Calculated properties

We ran DFT (LDA) on orthorhombic Mg3Se2Te in Immm ((010) in-plane biaxial strain of -1%) and found that its theoretical bandgap energy is 0.69 eV.
When trigonal Cu4In3Ni4Pd in P3m1 (at 3 GPa) is calculated with r²SCAN-L, the DOS within ~0.4 eV of EF is 0.520 states/eV per atom.
When monoclinic CaCoS6Sr2 in P2_1/c (magnetic ordering: ferromagnetic) is calculated with HSEsol, the net magnetic moment μ is 0.10 μB per atom.
When monoclinic Bi2CdO6 in C2/m is calculated with DFT-r2SCAN, the cell volume per atom is 13.0 Å^3/atom. Experiment gives Bi2CdO6 (P321) a volume of 13.93 Å³/atom (diffraction).